First-principles data

With HSE06, we obtain for KLa2NbO6 in No. 146 a theoretical band-gap energy of 5.39 eV. Calculations on Ta2S5 in C2/c with PBEsol yield a theoretical band-gap energy of 0.31 eV. With r2SCAN, we obtain for Sc2GaAlN4 in No. 99 a mean atomic volume of 10.3 A^3/atom. With r2SCAN, we obtain for monoclinic CaGe2O5 (at 16 gigapascals) a maximum distance from Ca to its first-shell neighbors of 2.479 Å and a dilatation ΔV/V of -9.169 %. With r2SCAN, we obtain for BeAg2SnSe4 in No. 121 (-1% equibiaxial strain in (001)) an energy difference ΔE with respect to the unstrained lattice of 1.068 meV atom⁻¹ and an average of the two in-plane principal stresses (tension taken as positive) of -0.685 GPa. Experimentally, TiNiO3 (ilmenite, R-3) has an ordered moment of 2.25 μB (for Ni). With rSCAN, we obtain for LiNbO3-type TiNiO3 (remark: not the ground state) a maximum site-projected spin moment of 1.631 μB. With r2SCAN+D3(BJ), we obtain for C20H16Cl4Cu4As4 in No. 2 an E_form of -0.02 eV/atom. Calculations on LuNiP2 in No. 129 with HISS yield a mean atomic volume of 15.4 A^3/atom. Experiment gives FeNi3 (Pm-3m) a volume of 11.14 Å³/atom (diffraction). Calculations on FeNi3 in No. 139 with LDA yield a mean atomic volume of 10.2 A^3/atom. With HSE06, we obtain for Ti2NbCu12 in No. 87 (at 5 gigapascals) a mean atomic volume of 12.4 A^3/atom. Calculations on Ba2NiO3F in No. 129 with r2SCAN yield a transverse acoustic velocity v_T in polycrystalline form of 2.632 km s⁻¹ and a Debye temperature (elastic) of 352.8 K. Calculations on Pb2Se3 in No. 167 with r2SCAN+rVV10 yield a length of lattice vector a of 7.309 Å, a cell length c of 19.75 Å, a density of 7.104 g/cm3, an average nearest-neighbor distance ⟨d_NN⟩ of 2.869 Å, a minimum first-shell distance around Se of 2.869 Å and a maximum distance from Se to its first-shell neighbors of 2.975 Å. With r2SCAN+D3(BJ), we obtain for C2H4N4 in P21/c a reciprocal of the direction-averaged inverse hole effective mass of 4.856 m₀. Calculations on Sn2Si4C5Ge in No. 25 (at 10 gigapascals) with r2SCAN yield a DOS near E_F (about ±0.4 eV) of 0.077 states/eV per atom. Calculations on C3Si5 in No. 25 with vdW-DF3-opt1 (remark: doubtful: it includes the strain energy of another functional's geometry) yield an E_form of 0.49 eV/atom. With TASK, we obtain for YRhH6 in No. 166 a reciprocal of the direction-averaged inverse hole effective mass of 0.277 m₀. Calculations on Ni4AuIn in No. 12 with vdW-DF-C09 yield an E_form of 0.05 eV/atom. Calculations on a 2D slab of ZrSnSSe3 (+2% in-plane uniaxial strain perpendicular to the shortest lattice vector) with r2SCAN yield a theoretical E_g^dir of 0.945 eV. Calculations on C10H8N6 in P21 (at 0.5 GPa) with HLE16 (remark: doubtful) yield an electron effective mass m* of 8.40 m₀. Calculations on a 2D slab of SnGeS3 (+2% equibiaxial in-plane strain) with r2SCAN yield an energy difference ΔE with respect to the unstrained lattice of 2.544 meV atom⁻¹ and an avg. in-plane σ_2D (tension > 0) of 0.638 N/m. With PBEsol, we obtain for YCu4Al2 in No. 139 a mean atomic volume of 14.6 A^3/atom. With HSE06+D3(BJ), we obtain for TiMo3S6Te2 in No. 156 (+0.8% equibiaxial strain in (0001)) a DOS near E_F (about ±0.4 eV) of 0.143 states/eV per atom. Calculations on Sr6TaO8 in No. 225 (-1% equibiaxial strain in (001)) with r2SCAN yield a density of 5.299 g/cm3, an average nearest-neighbor distance ⟨d_NN⟩ of 2.293 Å, a minimum first-shell distance around O of 2.015 Å, a maximum distance from O to its first-shell neighbors of 2.566 Å and a (001) out-of-plane strain of 0.645 %. With r2SCAN, we obtain for Y8InSb3Te4 in No. 166 a DOS near E_F (about ±0.4 eV) of 0.312 states/eV per atom.